First-principles data

1. GeTiO4 [P63mc]: SevenNet-0+D3(BJ) (machine-learned potential) ΔH_f -2.29 eV per atom
2. LN [P4/mbm]: GGA-PBEsol (remark: doubtful: it includes the strain energy of another functional's geometry) ΔH_f -2.54 eV per atom; vs measured: LiNbO3 (rhombohedral, R3c): formation enthalpy = -1342 kJ/mol (powder, 298 K, oxide melt solution calorimetry with thermochemical cycle)